Computed values

r²SCAN+rVV10 gives the point defect Sb(Te) (site 2 of 4) in In3Ga3Se2Te4 (Cm, #8) (1/12 substitution) a computed widest gap near the Fermi level of 0.601 eV and a computed gap between filled and empty levels of 0.000 eV.
HSE06 predicts that the point defect v(S)^0 in WS2 (P63/mmc, #194) (24 atoms per supercell) (remark: doubtful: the step to a band edge, which was taken from another method's bands, may not hold here) has a computed widest gap near the Fermi level of 0.934 eV and a computed gap between filled and empty levels of 0.934 eV. Experimentally, undoped WS2 (P63/mmc) has a band gap of 1.35 eV (indirect).
HSE06@PBE predicts that a neutral O interstitial in CsTlSnF6 (P3m1) (27-atom cell) (remark: doubtful) has a computed widest gap near the Fermi level of 3.171 eV.
PBE gives the point defect v(Mn)^0 in MnS (R-3m, #166) (28 atoms per supercell) (remark: doubtful: the moment doesn't fit the electron count, so bands are partly filled on this k-mesh) a computed widest gap near the Fermi level of 0.586 eV and a computed gap between filled and empty levels of 0.000 eV.
r²SCAN+rVV10 gives In6AlP2As5 (P1, #1) a computed widest gap near the Fermi level of 0.651 eV and a computed gap between filled and empty levels of 0.651 eV.
PBE0 predicts that HfSiC2 (Cm, #8) has a computed widest gap near the Fermi level of 2.437 eV and a computed gap between filled and empty levels of 2.437 eV.
LDA gives the point defect Zr(Ga) in alpha-Ga2O3 (R-3c, #167) (12.5% Zr-doped) a computed widest gap near the Fermi level of 2.614 eV and a computed gap between filled and empty levels of 0.000 eV. When undoped Ga2O3 (α, corundum, R-3c) is measured, the band gap is 5.1 eV.
PBEsol gives the point defect In(Mg) in ordered Mg0.5Cd0.5Te (R3m, #160) (biaxial ε∥ = -2% in (0001) ({111} in cubic indices), 1/7 substitution) a computed widest gap near the Fermi level of 0.986 eV and a computed gap between filled and empty levels of 0.000 eV.
B3LYP predicts that cubic BaZrO3 (Pm-3m, #221) has a computed widest gap near the Fermi level of 5.125 eV and a computed gap between filled and empty levels of 5.125 eV. As measured, it has a band gap of 4.93 eV (powder, diffuse reflectance).
PBE0@PBE predicts that 2H-WSSe has a computed widest gap near the Fermi level of 2.101 eV and a computed gap between filled and empty levels of 2.101 eV. Experiment gives WSSe (P3m1) an optical gap of 1.9 eV (film, 1 layer, 0 K, photoluminescence).
PBEsol gives Ge5Si11 (Pm) a computed widest gap near the Fermi level of 0.347 eV and a computed gap between filled and empty levels of 0.347 eV.
HSE06 predicts that a neutral Sn-on-Ge antisite (6-fold site) in SnGe2SeTe2 (P3m1) (24-atom cell) has a computed widest gap near the Fermi level of 0.443 eV and a computed gap between filled and empty levels of 0.443 eV.
PBE+D3(BJ) predicts that ordered WSe1.75Te0.25 (P3m1, #156) has a computed widest gap near the Fermi level of 0.679 eV and a computed gap between filled and empty levels of 0.679 eV.
B3LYP predicts that alpha-quartz GeO2 (P3221, #154) has a computed widest gap near the Fermi level of 5.567 eV and a computed gap between filled and empty levels of 5.567 eV. As measured, it has a band gap of 6.6 eV (hexagonal, quartz type).
HSE06@PBE predicts that SnGeSiN4 (Pm, #6) has a computed widest gap near the Fermi level of 2.814 eV and a computed gap between filled and empty levels of 2.814 eV.
PBE+D3 predicts that La2O3 (P6/mmm, #191) ((0001) biaxial strain, ε∥ = +2%) has a computed widest gap near the Fermi level of 1.539 eV and a computed gap between filled and empty levels of 1.539 eV. When unstrained La2O3 (P-3m1) is measured, the band gap is 5.4 eV (single crystal, optical absorption edge).
LDA predicts that the point defect Sb(S) (site 1 of 2) in a sheet of ordered GeS0.5Se0.5 (12.5% Sb-doped) has a computed widest gap near the Fermi level of 0.881 eV and a computed gap between filled and empty levels of 0.000 eV.
HSEsol predicts that BPS4 (I222) (under +2.4% of biaxial strain in the (001) plane) has a computed widest gap near the Fermi level of 2.926 eV and a computed gap between filled and empty levels of 2.926 eV. Experiment gives unstrained BPS4 (alloy, Ibam) a band gap of 3.3 eV (UV-vis-NIR spectroscopy).
PBEsol predicts that the point defect v(C)^0 (next to 3 C and 1 Ge) in GeC7 (P-43m, #215) (32 atoms per supercell) has a computed widest gap near the Fermi level of 1.228 eV and a computed gap between filled and empty levels of 0.000 eV.
HSE03 predicts that P substituting for C (site 2 of 6) in TiSiC2 (P3m1) (1 in 18) has a computed widest gap near the Fermi level of 0.969 eV, a computed gap between filled and empty levels of 0.000 eV, a net spin moment of the cell of 1 μB and a largest spin moment on one atom of 0.172 μB.
r2SCAN gives Ge substituting for Ga in a sheet of InGaS2 (11.1% Ge) a computed widest gap near the Fermi level of 1.280 eV and a computed gap between filled and empty levels of 0.000 eV.
PBE gives the point defect Ga(Ge) in Mg2TiGeO6 (R3, #146) (1/4 substitution) a computed widest gap near the Fermi level of 3.190 eV and a computed gap between filled and empty levels of 0.000 eV.
PBE predicts that the point defect Cl(S) (site 3 of 5) in Zn6S5Se (P3m1, #156) (1/20 substitution) (remark: doubtful) has a computed widest gap near the Fermi level of 1.226 eV.
PBE+D3(BJ) predicts that the point defect Zn(Al) (site 3 of 4) in Al4TeSeS2 (P3m1, #156) (1/16 substitution) has a computed widest gap near the Fermi level of 0.717 eV and a computed gap between filled and empty levels of 0.000 eV.
PBEsol gives the point defect Co(Ag) in γ-AgI (1/16 substitution) (remark: doubtful: the moment doesn't fit the electron count, so bands are partly filled on this k-mesh) a computed widest gap near the Fermi level of 0.608 eV and a computed gap between filled and empty levels of 0.000 eV. Experiment gives undoped AgI (zincblende, F-43m) a band gap of 2.8 eV.
optB88-vdW gives Ga4TeSe2S (P3m1, #156) a computed widest gap near the Fermi level of 0.522 eV and a computed gap between filled and empty levels of 0.522 eV.
PBEsol+D3(BJ) gives ordered AlAs0.5Sb0.5 (Cm, #8) a computed widest gap near the Fermi level of 0.471 eV and a computed gap between filled and empty levels of 0.471 eV.
PBE predicts that the point defect F(O) (next to 2 Zr) in Ba2HfZrO6 (P4/mmm, #123) (1/18 substitution) has a computed widest gap near the Fermi level of 3.294 eV and a computed gap between filled and empty levels of 0.000 eV.
PBEsol+D3(BJ) gives the point defect Hg(Ga) in In2GaAlO6 (R3, #146) (1/4 substitution) a computed widest gap near the Fermi level of 1.306 eV and a computed gap between filled and empty levels of 0.000 eV.
PBE predicts that a neutral Al vacancy in AlBN2 (P-4m2) (32-atom cell) has a computed widest gap near the Fermi level of 2.649 eV and a computed gap between filled and empty levels of 0.000 eV.
PBE0 predicts that the point defect v(O)^0 (site 3 of 4) in HAl5O8 (P63mc, #186) (28 atoms per supercell) has a computed widest gap near the Fermi level of 4.737 eV and a computed gap between filled and empty levels of 4.737 eV.
HSE06@PBE gives KNaGeF6 (F-43m) a computed widest gap near the Fermi level of 8.079 eV and a computed gap between filled and empty levels of 8.079 eV.